Crystal; Symmetry; System; Theory; Remark; Result; expt.
K4CuAgP2; C2/m; +1.5% biaxial strain in the (100) plane; r2SCAN; -; calculated Eg 1.43 eV; -
BaBi2; Cmcm; -; BLYP; -; E_f -0.70 eV/atom; -
K2AgNiF6; Fm-3m; -; PBEsol; -; "DOS within ~0.2 eV of EF 0.192 states/eV per atom; spin polarisation in the vicinity of the Fermi level 72.48 %; maximum local spin moment 1.035 μ_B"; -
SrCuN; P63/mmc; -; r2SCAN; without LO-TO splitting; maximum zone-center phonon frequency (no LO-TO splitting) 287 cm-1; -
AlSb; -; freestanding sheet, +0.75% uniaxial strain in its plane, at right angles to a shortest lattice vector; PBEsol; -; min. optical phonon freq. at Γ (imag. as negative) 52.29 cm-1; -
Mg2SnGeO6; R3; at 8 GPa; GW (G0W0 from PBE); -; calculated lowest direct band-gap energy E_dir 5.886 eV; -
Na8InHg3Pb4; P-6m2; +3% biaxial strain in the (0001) plane; PET-MAD-S 1.6 (machine-learned potential); -; mean atomic volume 30.6 Å^3/atom; -
SnGe3Si2N8; Pm; +1% biaxial strain in the (001) plane; PBEsol; doubtful; mh* (harmonic average over directions) 1.901 m_e; -
AlN; P-6m2; at 3 GPa; vdW-DF-C09; -; enthalpy relative to the wurtzite phase 731.1 meV/atom; -
TaMo3S8; Pmm2; -; optB86b-vdW; doubtful; DOS within ~0.4 eV of EF 0.226 states/eV per atom; -
L21 Co2VSi; -; -; PBE; without LO-TO splitting; maximum zone-center phonon frequency (no LO-TO splitting) 310 cm-1; -
AlCu; Pm-3m; started as CsCl type; SevenNet-0 (machine-learned potential); -; mean atomic volume 13.3 Å^3/atom; AlCu (C2/m): volume = 14.03 Å³/atom (diffraction)